- AlScYN3 (space group #12), neutral Al on the Sc site (site 2 of 2), relative to the pure elements, supercell of 36 atoms: DFT-PBE formation energy 1.9 eV
- Al2CS (space group #160): PET-OMAD-S+D3(BJ) (machine-learned potential) formation energy -0.5 eV/atom
- Zr2N(100) (space group #136), t_film = 8.1 Å: DFT-PBEsol work function 3.3 eV
- SnZnPAs (space group #160): PET-OMAD-S (machine-learned potential) bulk modulus 62 GPa
- Zr2SrBa3O8 (space group #38): DFT-PBEsol energy of mixing from Sr2ZrO4 and Ba2ZrO4 in the I4/mmm structure 6.136 meV/atom
- InSn (space group C2/m), (100) surface, 10.8 Å film: DFT-PBE (remark: doubtful: it includes the strain energy of another functional's geometry) surface energy 0.3 J/m2
- Mo2W, film, in (110) orientation,, roughly 9 Å in thickness, outermost Mo sites occupied by Nb: DFT (LDA) work function 4.8 eV
- RbLiCu2Te2 (space group P-3m1), neutral Cu vacancy, 24-atom cell, from the pure elements: PBE+D3(BJ) (remark: doubtful: it includes the strain energy of another functional's geometry) formation energy -0.1 eV
- SnIn15Sb12As4 (space group #160): DFT-PBE calculated gap between filled and empty levels 0.000 eV
- B1 indium mononitride(110), t_film = 8.2 Å: DFT-PBEsol work function 4.5 eV
- Si5C(100) (space group #44), t_film = 5.3 Å: PET-OMat-S (machine-learned potential) surface energy 1.4 J/m2
- Al2MgSi2(11-20) (space group #164), t_film = 4.1 Å: DFT (LDA) (remark: doubtful: it includes the strain energy of another functional's geometry) surface energy 1.0 J/m2
- In3GaSe4, sheet: DFT-PBE (remark: doubtful) ionization potential 5.9 eV
- 1T-stannic selenide (space group #164), 2D sheet, N = 2 layers: HSE06@PBE ionization potential 6.4 eV
- RbSrCO3F (space group P-6m2): DFT (r2SCAN) formation energy -2.6 eV/atom
- CoRu(001) (space group #10), t_film = 12.7 Å: DFT-PBE (remark: doubtful) magnetic moment 0.5 μB/atom
- HfSSe (space group #156), 2D sheet, 1-layer-thick film: PBE+rVV10L ionization potential 5.7 eV
- Ni2Co(100) (space group #12), t_film = 18.0 Å: DFT-PBEsol surface energy 2.5 J/m2
- ordered Ga0.5Al0.5N, film, in (11-20) orientation,, roughly 8 Å in thickness, outermost Ga sites occupied by In: HSE06@PBE ionization potential 6.0 eV
- GeSi2C2Sn (space group #156), neutral missing Si atom (next to 4 Ge), 36-atom supercell: DFT (r2SCAN) mean outward shift of the defect site's first shell of neighbours -0.372 Å, largest shift of a host atom 0.394 Å
- cadmium(II) selenide, film, in (10-10) orientation,, roughly 11 Å in thickness, outermost Se sites occupied by Te: DFT (LDA) ionization potential 5.2 eV
- YScSi2O7 (space group C2), neutral Si vacancy, 33-atom cell: r2SCANh (remark: doubtful: the run may have ended in a false, metastable or unconverged electronic or spin state) calculated widest gap near the Fermi level 2.939 eV, calculated gap between filled and empty levels 1.721 eV, net spin moment of the cell 4 μB, largest spin moment on one atom 1.354 μB
- AlGa3In2As6 (space group #6), neutral As on the In site (site 1 of 2), relative to the pure elements, supercell of 24 atoms: DFT (LDA) (remark: doubtful: it includes the strain energy of another functional's geometry) formation energy 1.6 eV
- titanium monosulphide(11-20) (space group #187), t_film = 6.5 Å: DFT (LDA) density of states within about 0.2 eV of the Fermi level 0.941 states/eV per atom
- Ba2ZrPbO6 (space group I4/m): r2SCAN+rVV10 bulk modulus 146 GPa
- CdHgSTe (space group P3m1), (11-20) surface, 6.7 Å film: r2SCAN+D4 electron affinity 4.2 eV
- Na2KSbS4 (space group #121): r2SCAN+D3(BJ) (remark: doubtful) electron effective mass 0.93 m_e
- In6TeSSe4 (space group #8): SevenNet-l3i5+D3(BJ) (machine-learned potential) lowest optical phonon at the zone centre (negative if imaginary) 31.30 cm⁻¹
- L12 MnNi3 (space group Pm-3m): DFT-PBE magnetic moment 1.2 μB/atom [observed: saturation moment per atom = 1.02 μB (Cu3Au type (L1_2))]
- TiO2 (space group Pnma), (010) surface, 5.7 Å film: hybrid DFT (HSE06) calculated band gap 5.0 eV [observed: bulk TiO2 (phase not stated): band gap = 3.1 eV (approximate)]
- Bi3Sr(111) (space group #221), t_film = 5.8 Å: revPBE+D3(BJ) (remark: doubtful: it includes the strain energy of another functional's geometry) surface energy 0.8 J/m2
- gallium monoarsenide(110), t_film = 4.0 Å: hybrid DFT (HSE06) ionization potential 5.6 eV [observed: ionisation energy = 5.56 eV ((110) face)]